First-principles data

When Pd3TeS3Se2 (space group Cm) (on the lattice of Pt3TeS3Se2) is calculated with PBEsol+DMFT, the calculated band gap is 0.0 eV.
We ran optB88-vdW on Mg3Sc3Au2 (space group P-62m) and found that its calculated band gap is 0.0 eV.
When Hf2SnS6 (space group P-3m1) (at 1.5 GPa) is calculated with M08-HX, the calculated band gap is 4.1 eV.
When 33R-silicon carbide (space group R3m) is calculated with HSE06, the calculated band gap is 2.9 eV. Experimentally, SiC (R3m) has a band gap of 3.0 eV (33R).
We ran SCAN on ordered Ga0.75Al0.25P0.5Sb0.5 (space group P3m1) (-1% uniaxial strain along [11-20]) and found that its calculated band gap is 0.0 eV.
When zirconium nickel tin (space group P63mc) is calculated with AM05, the calculated band gap is 0.0 eV. Experimentally, ZrNiSn (half-Heusler, F-43m) has a band gap of 0.45 eV (single crystal, optical reflectivity with Kramers-Kronig analysis).
When InAl3N2As2 (space group P3m1) (+1.2% shear strain between [1-100] and [11-20]) is calculated with HSE06, the calculated band gap is 0.0 eV.
When ZrTiTe4 (space group P2/m) (+1.8% shear strain between [010] and [100]) is calculated with vdW-DF3-opt1, the calculated band gap is 0.0 eV.
We ran HSE06 on ordered In2CS0.5Se0.5 (space group I-4) and found that its calculated band gap is 1.3 eV.
When BaMgIn3 (space group I-4m2) (+1% biaxial strain in the (001) plane, other dimensions held) is calculated with HSE06, the calculated band gap is 0.0 eV.
We ran r²SCANh on C3S2 (space group Cmce) (at 2 GPa) and found that its calculated band gap is 2.2 eV.
When ZrCoNiSi2 (space group I-4m2) (+2% uniaxial strain along [001]) is calculated with HSE06, the calculated band gap is 0.0 eV.
When NiCuAl2 (space group P3m1) is calculated with HSE06, the calculated band gap is 0.0 eV.
When Mg2SnSiAs4 (space group I-4) (on the lattice of Cd2SnSiAs4) is calculated with TASK, the calculated band gap is 2.1 eV.
We ran HSE06 on CaInO2Cl (space group C2/m) and found that its calculated band gap is 4.3 eV.
We ran HSE06 on ordered Mg0.5Cd0.5S0.5Se0.5 (space group Pmm2) and found that its calculated band gap is 2.6 eV.